Simulation summary

At the PBE+U level, Na3LiV8O16 (Pm) shows a volume of 10.6 Å³ per atom. According to DFT-PBEsol, hexagonal YSi$_2$ (+3% equibiaxial strain in (0001)) has a volume of 19.3 Å³ per atom. Experimentally, unstrained YSi2 (P6/mmm) has a volume of 17.71 Å³/atom (diffraction). According to DFT-r2SCAN, PdS (P4$_2$/mmc) has a volume of 18.9 Å³ per atom. As measured, PdS (P42/m) has a volume of 17.07 Å³/atom (diffraction). According to PET-OMat-S (machine-learned potential), NbVO$_5$ (Cm) (-0.8% equibiaxial strain in (001)) has a volume of 13.7 Å³ per atom. According to DFT (LDA), Ba$_2$ZrPbO$_6$ (P4/mmm) has a volume of 14.6 Å³ per atom. At the MACE-MPA-0 (machine-learned potential) level, La2TiFeO6 (P4/mmm) shows a volume of 12.4 Å³ per atom. At the PET-OMat-S (machine-learned potential) level, A7 Sb shows a volume of 32.0 Å³ per atom. As measured, it has a volume of 29.96 Å³/atom (4 K, diffraction). At the DFT-PBEsol level, Ga2AlPAs2 (I-4m2) shows a volume of 21.9 Å³ per atom. According to r2SCAN+rVV10, ordered MoS$_{0.25}$Se$_{1.75}$ (Cm) has a volume of 20.4 Å³ per atom. At the DFT-r2SCAN level, B8 AlP (-0.5% equibiaxial strain in (0001)) shows a volume of 15.9 Å³ per atom. According to DFT-PBE, BaZnO$_2$ (P3$_1$21) has a volume of 17.6 Å³ per atom. In the lab, BaZnO2 (P3121) shows a volume of 17.00 Å³/atom (diffraction). According to PET-OMAD-S (machine-learned potential), layered perovskite Li$_2$La$_2$Ti$_3$O$_{10}$ (pressure: 12 GPa) has a volume of 10.4 Å³ per atom.